Computed values

perovskite CsCaH3 (space group Pm-3m) by r2SCAN+rVV10 -> magnetic moment 0.0 μB/atom
La2PdSn4 (space group Amm2) by phonons alone in r2SCAN, at 300 K -> mean free path of electrons at 300 K in r2SCAN 5.3 nm
MoAsTeSe (space group P-3m1) by r2SCAN+D4 -> hole mass in the lightest direction 0.83 mₑ, holes' distance to the next band at their edge 0.45 eV, mean hole mass within the layers 0.83 mₑ
Mg2TeI2 (space group R-3m) by AMSET (r2SCAN's bands fitted to HSE06's, with spin-orbit coupling) -> Seebeck coefficient with 10¹⁹ holes per cm³ at 300 K by AMSET 262 μV/K, rate at which polar phonons scatter holes in the pure crystal at 300 K 92.1 per ps
anatase-type zirconium oxide (space group I4_1/amd) by DD-r2SCANH with spin-orbit coupling -> excess of the least direct gap over the band gap by DD-r2SCANH 0.22 eV
BaIn (space group Cmcm) by linear response in PBEsol -> electron-phonon coupling λ 0.25
K2AuP (space group Cmcm) by r2SCAN+rVV10 -> largest Brillouin figure n⁷p²/ρv 1239 10⁻⁹ m² s/kg, change of the mean refractive index with pressure 49.04 10⁻³ per GPa, largest stress-optic coefficient 179.42 per TPa, largest acousto-optic figure of merit for longitudinal sound 732.22 10⁻¹⁵ s³/kg
Ni3MnO4 (space group I4/mmm) by r2SCAN+U -> formation energy -1.4 eV/atom
Li2SbO(PO4) (space group P4/ncc) by DFT (r2SCAN) -> formation energy -2.1 eV/atom
BeRh2O4 (space group Fd-3m), temperature: 300 by DFT (r2SCAN) -> lattice thermal conductivity in its best direction at 300 K by the Boltzmann equation in r2SCAN 33.95 W/(m K), mean lattice thermal conductivity with one isotope of each element at 300 K by the Boltzmann equation in r2SCAN 33.99 W/(m K), share of the heat-carrying phonons' scattering that is by four-phonon collisions at 300 K by the Boltzmann equation in r2SCAN 2 %, free path beyond which half of the heat is carried at 300 K by the Boltzmann equation in r2SCAN 72.0 nm
fluorite-type terbium dihydride by PBEsol, fully quasi-harmonic -> mean linear thermal expansion at 300 K in the full quasi-harmonic approximation by PBEsol 6.8 10⁻⁶/K
caesium hexafluorosilicate (Cs2SiF6) (space group Fm-3m) by DFT (r2SCAN) -> static dielectric constant 5
Ti2TcRh (space group Fm-3m) by DFT (r2SCAN) -> resistivity at 300 K 9 μΩ cm
KAuS (space group Cmcm) by DFT (r2SCAN) -> static dielectric constant 10
SrMgZn4P4 (space group P-3m1) by DFT (r2SCAN) -> volume 19 Å³/atom
NdNi2As2 (space group I4/mmm) by DFT (r2SCAN) -> formation energy -0.9 eV/atom
tellurium trioxide (TeO3) (space group Fd-3m) by DD-r2SCANH with spin-orbit coupling -> excess of the least direct gap over the band gap by DD-r2SCANH 0.36 eV
barium magnesium carbonate (BaMg(CO3)2) (space group R-3m) by DFT (r2SCAN) -> formation energy -2.3 eV/atom [lab value: formation enthalpy -2351 kJ/mol (powder, 298.15 K, temperature dependence of the solubility product)]
Sn2TeSe3 (space group P-3m1) by r2SCAN+rVV10 -> volume 28 Å³/atom
KTlTe3 (space group C2/c) by r2SCAN+rVV10 -> density 5.94 g/cm³, cohesive energy 2.69 eV/atom
K2PtP2 (space group Cmcm) by r2SCAN, of the electrons alone, at long wavelengths -> birefringence 1.414, refractive index 2.870
AcTh2N3 (space group Immm) by DFT (PBEsol) -> density 11.36 g/cm³, states at Fermi level 0.35 per eV per atom
BaPbSi2O6 (space group Cmcm) by DFT (r2SCAN) -> magnetic moment 0.0 μB/atom
RuBe (space group Pm-3m) by DFT (PBE) -> density 8.47 g/cm³, energy above competing phases 81 meV/atom, cohesive energy 5.40 eV/atom, states at Fermi level 0.95 per eV per atom